Computed values

BaSrNCl [R3m] by r2SCAN+rVV10 => static dielectric constant κ 18.4
CsBaIF2 [I4mm] by DFT-r2SCAN => static dielectric constant κ 7.0
KCu2AsS4 [I-42m] by DFT-r2SCAN => static dielectric constant κ 10.2
monoclinic SrNb2O6 by DFT-r2SCAN => static dielectric constant κ 32.0 [observed: static permittivity 28 (polycrystal, 92% dense, 295 K, dielectric spectroscopy)]
scheelite SmVO4 by DFT-PBEsol => static dielectric constant κ 15.8 [observed: SmVO4 (I41/amd): static permittivity 11.7 (polycrystal, 96% dense, microwave dielectric measurement)]
LiCaBi [Pnma] by r2SCAN+rVV10 => static dielectric constant κ 17.9
Ca3PN [R-3c] by DFT-r2SCAN => static dielectric constant κ 29.7
NaLiI2 [I-42d] by DFT-r2SCAN => static dielectric constant κ 4.5
Li2Ca3Ge2Te6 [R-3m] by r2SCAN+rVV10 => static dielectric constant κ 72.8
Sr3W2O9 [C2/c] by DFT-r2SCAN => static dielectric constant κ 46.8
sulvanite Cu3VS4 by DFT-r2SCAN => static dielectric constant κ 7.2
Rb2HgF4 [Fd-3m] by DFT-r2SCAN => static dielectric constant κ 7.7